Computed values

crystal  symmetry  case  theory  remark  result  experimental value
MgGaRhO4  Imma, #74  at a temperature of 300 K  r2SCAN  -  cubic forces at classical thermal displacements percent of harmonic 16; four phonon percent of heat carrying phonons scattering 3; tunnelling percent of conductivity 1  -
Cu2O3  Fdd2, #43  -  r2SCAN + SOC  The undoped crystal's own electrons and holes change the coefficient by 10 μV/K or more up to 10¹⁸ per cm³ at 300 K, up to 10²⁰ at 600 K and up to 10²¹ at 900 K, and the second set's often at heavier doping and lower temperature too. Those values, of which some even have their sign reversed, hang on the gap, and on giving electrons and holes the same relaxation time. r2SCAN usually makes a gap too narrow. HSE06 gives these bands a gap of 1.52 eV; The holes are so heavy that they may hop rather than move in bands, which the calculation assumes  undoped conductivity over relaxation time (a, 300 K) 0.0056 ×10¹⁸ per Ω m s; undoped conductivity over relaxation time (a, 600 K) 0.75 ×10¹⁸ per Ω m s; undoped conductivity over relaxation time (a, 900 K) 4.2 ×10¹⁸ per Ω m s; undoped conductivity over relaxation time (b, 300 K) 0.0027 ×10¹⁸ per Ω m s; undoped conductivity over relaxation time (b, 600 K) 0.36 ×10¹⁸ per Ω m s; undoped conductivity over relaxation time (b, 900 K) 2.0 ×10¹⁸ per Ω m s  -
WSe2  P-6m2, #187  -  HSE06  -  electronic permittivity 10.8; refractive index 3.28; birefringence 1.370; reflectance below the gap 0.284; electronic polarisability 11.7 Å³ per formula unit  WSe2 (P63/mmc): refractive index = 4.5 (at 589 nm, only one index listed); WSe2 (layered, uniaxial, P63/mmc): size of the birefringence = 1.34 (at 1550 nm, optically negative, spectroscopic ellipsometry)
AlVO4  P-1, #2  at a temperature of 600 K  r2SCAN  -  cubic forces at classical thermal displacements percent of harmonic 19; four phonon percent of heat carrying phonons scattering 12; tunnelling percent of conductivity 24  -